Simulation summary

formula & symmetry & case & theory & result & measured \\
\hline
In4GaYN6 & Cm & - & optB88-vdW & calculated min. direct gap 0.653 eV & - \\
lead telluride & - & 2D sheet & DFT (PBEsol) & ΔH$_{f}$ -0.3 eV atom⁻¹ & - \\
AgAl & Pmmn, orthorhombic & - & DFT (PBE) & volume 17 Å3/atom & AgAl (R-3m): volume 17.18 Å³/atom (diffraction) \\
W$_{4}$S$_{7}$Te & P3m1, trigonal & -3% uniaxial strain along [11-20] & PBE+D3(BJ) & volume 18 Å3/atom & - \\